First-principles data

Compound	Symmetry	System	measured	Theory	Calculated VBM–CBM gap [eV]
marcasite-type osmium diphosphide	No. 58	+2% uniaxial strain along [100], other dimensions held	unstrained OsP2 (Pnnm): band gap = 1.13 eV (powder, 298 K, diffuse reflectance)	GW (G₀W₀@PBE)	0.94
Mg2O3Zn	No. 139	+4.5% shear strain between [001] and [110]	-	PW91	2.47